{"formula": "CTA (CsTiO(AsO4))", "measured": "volume = 15.42 Å³/atom (183 K, diffraction)", "xc": "HSE", "V/N [Å³ per atom]": 15.5}
{"formula": "Mg-Ta-Ru compound MgTaRu2", "sg": "Fm-3m", "xc": "r²SCAN", "V/N [Å³ per atom]": 15.0}
{"formula": "magnesium zinc selenide (MgZn3Se4)", "sg": "I-42m", "xc": "HSE", "V/N [Å³ per atom]": 23.9}
{"formula": "Ca3Mo2O9", "sg": "C2/c", "xc": "HSE", "V/N [Å³ per atom]": 12.1}